Calculated properties

In2NSb (space group R3m)
functional: PBEsol
atomic volume: 24 Å³/atom

WNi7 (space group P-6m2), under uniaxial strain of -3% in the [1-100] direction
functional: PET-OMat-S (machine-learned potential)
atomic volume: 11 Å³/atom

TiSn2S3Se3 (space group R3), under uniaxial strain of +1% in the [11-20] direction
functional: r2SCAN+D3(BJ)
atomic volume: 24 Å³/atom

LuCu4Al8 (space group I4/mmm)
functional: r2SCAN
atomic volume: 15 Å³/atom

PdAu4 (space group Immm)
functional: SevenNet-l3i5 (machine-learned potential)
atomic volume: 18 Å³/atom

AgCuF6 (space group R-3)
functional: vdW-DF3-opt2
atomic volume: 13 Å³/atom

LaYScAlO6 (space group R3), (0001) biaxial strain, ε = -0.8%
functional: MACE-MPA-0+D3(BJ) (machine-learned potential)
atomic volume: 12 Å³/atom

KBe4As3 (space group P4/mmm)
functional: AM05
atomic volume: 17 Å³/atom

Ba2MnMoO6 (space group P4/mmm)
functional: r2SCAN+rVV10
atomic volume: 13 Å³/atom
experimental value: Ba2MnMoO6 (Fm-3m): volume 13.69 Å³/atom (diffraction)

ZnNi3S4 (space group P-43m)
functional: PET-OMat-S (machine-learned potential)
atomic volume: 17 Å³/atom

SrWNiAs2 (space group I-4m2)
functional: PBEsol
atomic volume: 20 Å³/atom

NiAs-type VS, at 5 GPa
functional: vdW-DF3-opt1
atomic volume: 13 Å³/atom
experimental value: VS (P63/mmc) at ambient pressure: volume 14.21 Å³/atom (diffraction)

PdAu (space group R-3m), (11-20) biaxial strain, ε = +3%
functional: PET-OMAD-S (machine-learned potential)
atomic volume: 16 Å³/atom

Fe2CoPd (space group P-6m2)
functional: PBEsol
atomic volume: 12 Å³/atom

CB4Cl6O (space group R3m), at 1.5 GPa
functional: r2SCAN+D3(BJ)
atomic volume: 19 Å³/atom
experimental value: CB4Cl6O (R3m) at ambient pressure: volume 22.69 Å³/atom (292 K, diffraction)

Co2BC (space group P-6m2)
functional: PBEsol
atomic volume: 8 Å³/atom